Calculated properties

PBE+U predicts that KScNiF6 in Imma has a max. atomic spin moment m_s of 1.840 Bohr magnetons.

r2SCAN+D3(BJ) gives Ga7AlP3As5 in Cm an effective mass of electrons of 0.12 mₑ.

GGA-PBE gives cubic SnTiSr2O6 in Fm-3m, No. 225 (ε_[110] = -1.6%, uniaxial) a volumetric mass density of 5.628 g/cm^3, an average nearest-neighbor distance of 2.133 Å, a shortest O–X distance (X in the first shell) of 1.948 Å, a maximum distance from O to its first-shell neighbors of 2.068 Å and a mean ε_trans of 0.426 %.

GGA-PBEsol predicts that monoclinic ZnHgCd2S4 in Cm, No. 8 has a direction-averaged hole mass m_h (harmonic mean) of 0.538 mₑ.

GGA-PBEsol gives orthorhombic TiZrSn2O6 in Pmm2, No. 25 (remark: doubtful) an effective mass of electrons of 0.32 mₑ.

Stillinger-Weber (force field) gives rhombohedral CdS in R3m, No. 160 (initialized in form 1 of R3m) a cell volume per atom of 25 Å³/atom. In experiments on CdS (F-43m), the volume is 24.81 Å³/atom (diffraction).

GGA-PBEsol gives Ca3SbN in Pm-3m (+1% uniaxial strain along [110]) an E_strained − E_unstrained of 0.842 meV/atom and a longitudinal stress in uniaxial tension (+) or compression (−) of 1.211 GPa.

PET-OMat-S (machine-learned potential) gives monoclinic Ru3Cr3P2 in Pm, No. 6 a cell volume per atom of 13 Å³/atom.

RPBE gives hexagonal GaInO3 an effective mass of electrons of 0.20 mₑ.

r2SCAN meta-GGA gives rhombohedral RuCdPAs in R3m, No. 160 (remark: doubtful: it includes the strain energy of another functional's geometry) an E_f of 0.0 eV atom⁻¹.

PET-MAD-S 1.6 (machine-learned potential) gives rhombohedral Zr2Hf2C3P in R-3m, No. 166 a minimum optical phonon frequency ω_min at the Γ point (imaginary modes negative) of 83.39 cm^-1.

r2SCAN meta-GGA gives monoclinic CoBa2O3 in C2/c, No. 15 a net magnetization of 0.0 μB/atom.

PET-MAD-S 1.6 (machine-learned potential) gives cubic HgCuPt2 in Fm-3m, No. 225 (remark: without LO-TO splitting) a maximum zone-center phonon frequency (no LO-TO splitting) of 155 cm^-1.

rev-vdW-DF2 gives hexagonal ZnSiN2 in P-6m2, No. 187 (under 6 GPa) a density of electronic states g(E) within roughly 0.2 eV on either side of the Fermi level of 0.378 states/eV per atom and an average v_F of 3.652 10⁵ m/s.

r2SCAN meta-GGA predicts that 2H-Si0.5Ge0.5 (under 2 GPa) has a calculated min. direct gap of 0.855 eV.

PBE0@PBE predicts that Ge3Si3N8 in Imm2 (+3% biaxial strain in the (001) plane, other dimensions held) has a calculated band gap E_g of 3.9 eV.

PET-OMat-S (machine-learned potential) predicts that tetragonal VTaC2 in P4/mmm, No. 123 has a Hill shear modulus of 190.5 GPa, a Hill-averaged Young's modulus of 471.6 GPa, a stiffness matrix element C11 of 551.4 GPa, a stiffness matrix element C12 of 208.2 GPa, a stiffness matrix element C13 of 136.9 GPa and a stiffness matrix element C33 of 628.9 GPa.

AM05 predicts that rhombohedral PbGe2C in R3m, No. 160 (constrained to the SnGe2C lattice) has a density of electronic states g(E) within roughly 0.2 eV on either side of the Fermi level of 0.084 states/eV per atom.

HSE06 hybrid DFT gives tetragonal SnTiPb2O6 in I4/m, No. 87 a calculated band gap E_g of 3.5 eV.

DFT-LDA predicts that rhombohedral Si2CGe in R3m, No. 160 (ε_[0001] = +3%, uniaxial) has a cell volume per atom of 15 Å³/atom.

PET-OMat-S (machine-learned potential) predicts that ε-Cu3Sn in Pmmn (at 3 GPa) has a cell volume per atom of 14 Å³/atom. Experiment gives Cu3Sn (Pmmn) at ambient pressure a volume of 14.05 Å³/atom (diffraction).

GGA-PBE predicts that Y2Al2GeSi in C2/m (+1.5% biaxial strain in the (100) plane) has a density of electronic states g(E) within roughly 0.4 eV on either side of the Fermi level of 0.315 states/eV per atom, an E_strained − E_unstrained of 5.441 meV/atom and a mean in-plane stress σ_∥ (positive = tensile) of 2.813 GPa.

GGA-PBEsol predicts that rhombohedral AlGaO3 in R3c, No. 161 (ε_[0001] = -3%, uniaxial) has a mean ε_trans of 0.654 %.

GGA-PBE predicts that rhombohedral ordered PbS0.4Se0.6 in R-3m, No. 166 (ε = +1.5% along [11-20], all other strain components zero) (remark: doubtful) has a direction-averaged hole mass m_h (harmonic mean) of 0.147 mₑ.

SevenNet-l3i5 (machine-learned potential) gives hexagonal MoBaS3 in P63/mmc, No. 194 ((11-20) biaxial strain, ε = -0.8%) an E_strained − E_unstrained of 0.802 meV/atom and a mean in-plane stress σ_∥ (positive = tensile) of -0.717 GPa.

GGA-PBEsol gives tetragonal Ru2CeSi2 in I4/mmm, No. 139 (remark: doubtful) a density of electronic states g(E) within roughly 0.2 eV on either side of the Fermi level of 1.125 states/eV per atom.

HSE06 hybrid DFT gives monoclinic ZnSnO2 in P21/m, No. 11 a calculated min. direct gap of 2.437 eV.

EAM (force field) gives orthorhombic Ni7Co2Fe3 in Pmm2, No. 25 a bulk modulus B of 160 GPa.

GGA-PBE gives orthorhombic TiNbO4 in Cmmm, No. 65 a minimum optical phonon frequency ω_min at the Γ point (imaginary modes negative) of 118.2 cm^-1.

HSE06@PBE predicts that monoclinic SnGe3Si2N8 in Pm, No. 6 has a calculated band gap E_g of 3.4 eV.

GGA-PBE predicts that cubic SnS2 in Fm-3m, No. 225 has a calculated band gap E_g of 0.0 eV. Experiment gives SnS2 (P-3m1) a band gap of 2.2 eV (298 K, direct).

GGA-PBEsol gives a sheet of LiBiBr4 (+1% biaxial strain in its plane) an average nearest-neighbor distance of 2.793 Å, a thickness excluding van der Waals radii of 3.325 Å, a shortest Bi–X distance (X in the first shell) of 2.822 Å and a maximum distance from Bi to its first-shell neighbors of 2.891 Å.